DFT results

Pt2PdAl (space group P4/mbm) was studied in BEEF-vdW, where its mean density of states in a window of roughly ±0.4 eV centred on EF equals 0.605 states/eV per atom. A (001)-oriented surface of SrPdP (space group P2₁3) (9.5 Å thick film) was studied in BLYP, where its mean density of states in a window of roughly ±0.2 eV centred on EF equals 0.450 states/eV per atom. Within r2SCAN, the (110) surface of TaV5W4 (space group P4/mmm) (8.7 Å film) is found to have a mean density of states in a window of roughly ±0.2 eV centred on EF of 0.933 states/eV per atom. rock salt GeSe was studied in rev-vdW-DF2, where its V/N equals 22.3 Å^3/atom. Measurements on GeSe (Pnma) find a volume of 22.91 Å³/atom (diffraction).